Simulation summary

[r2SCAN] CsRbMg2As2 (P4mm): cell volume per atom = 30 Å³ per atom
[HSE06+D3(BJ)] In₃GaSe₃S (No. 160): cell volume per atom = 26 Å³ per atom
[PBEsol] CuHg₂GaSe₄ (copper mercury gallium selenide) (No. 82), +2.25% shear deformation between [110] and [001]: lowest zone-centre optic mode frequency (negative when imaginary) = 29.55 cm-1
[r2SCAN] ordered Sn₀.₂₅Si₀.₇₅O₂ (No. 47), in the unit cell of GeSi₃O₈: mean nearest-neighbor separation = 1.752 Å, average of the 6 shortest interatomic distances from the Sn site = 1.921 Å
[HSE06] ordered PbGe₀.₅Sn₀.₅ (No. 166): lowest zone-centre optic mode frequency (negative when imaginary) = 22.93 cm-1
[DD-RSH-CAM] ordered Cd₀.₅Zn₀.₅Se (No. 160), biaxial ε∥ = +2%, (0001) plane: calculated minimum direct band gap = 1.945 eV; vs measured: unstrained Cd0.5Zn0.5Se (alloy, F-43m): band gap 2.1 eV (experimental value quoted from Adachi's 2009 compilation)
[r2SCAN] GeSi₂ (No. 119), biaxial ε∥ = -2%, (001) plane: E(ε) − E(0) = 9.507 meV per atom, average in-plane stress (σxx + σyy)/2 (tensile > 0) = -3.678 GPa
[PBEsol] PbTe (lead telluride) (No. 194), biaxial ε∥ = -2.4%, (112̄0) plane (remark: without LO-TO splitting): highest Γ-point phonon frequency = 110 cm-1; vs measured: unstrained PbTe (rock salt, Fm-3m): highest zone-centre phonon 18 cm⁻¹ (5 K, optical spectroscopy)
[PBEsol] Cd5ZnTe3SSe2 (Cm): formation energy = -0.5 eV per atom
[HSE06] LiBeP (lithium beryllium phosphide) (No. 194): cell volume per atom = 11 Å³ per atom; vs measured: LiBeP (P4/nmm): volume 13.15 Å³/atom (diffraction)
[HSE06] MgZr₂Ti intermetallic (No. 123) (remark: without LO-TO splitting): highest Γ-point phonon frequency = 260 cm-1
[r2SCAN] ScRhFeCd intermetallic (No. 216): theoretical density = 8.000 g/cc, mean nearest-neighbor separation = 2.772 Å, unit cell dimension a = 6.403 Å, average of the 8 shortest interatomic distances from the Fe site = 2.772 Å
[r²SCAN+D3(BJ)] CSe (No. 62) (remark: without LO-TO splitting): highest Γ-point phonon frequency = 1061 cm-1
[HSE06] ordered PbSe₀.₇₅Te₀.₂₅ (No. 12): formation energy = -0.6 eV per atom
[PBEsol] Cs2MgGeCl6 (Fm-3m) (remark: without LO-TO splitting): highest Γ-point phonon frequency = 269 cm-1
[HSE06] W₂SO₅ (No. 99), (110)-plane biaxial strain: +1.5%, cell clamped out of plane (remark: doubtful: two programs disagree under PBEsol): smallest first-neighbour distance of tungsten = 1.681 Å
[PBEsol] ScAl₄Sb₂P₃ (No. 1): mean electronic dielectric constant ε∞ = 11.08, direction-averaged n(0) = 3.328
[PBEsol] Y₂Ir₃Cu intermetallic (No. 166): cell volume per atom = 17 Å³ per atom
[HISS] Rb5NaS2Te (P4/mmm): cell volume per atom = 49 Å³ per atom
[PBEsol] HfV2TaC4 (Pmm2): calculated band gap = 0.0 eV
[AM05] D03-ordered triiron aluminide: total magnetic moment per atom = 1.5 μB/atom; vs measured: saturation moment per atom 1.3 μB
[HSE06] Ta₆MoRh intermetallic (No. 65): DOS near EF (about ±0.2 eV) = 0.573 states/eV per atom
[SevenNet-l3i5 (machine-learned potential)] Sc₄CS₂ (No. 65): B0 = 71 GPa
[PBEsol] MgSnSe2 (R-3m): Voigt–Reuss–Hill shear modulus = 30.31 GPa, VRH-averaged elastic modulus E = 77.88 GPa, elastic stiffness constant C11 = 96.94 GPa, elastic stiffness constant C12 = 37.55 GPa, elastic stiffness constant C13 = 45.31 GPa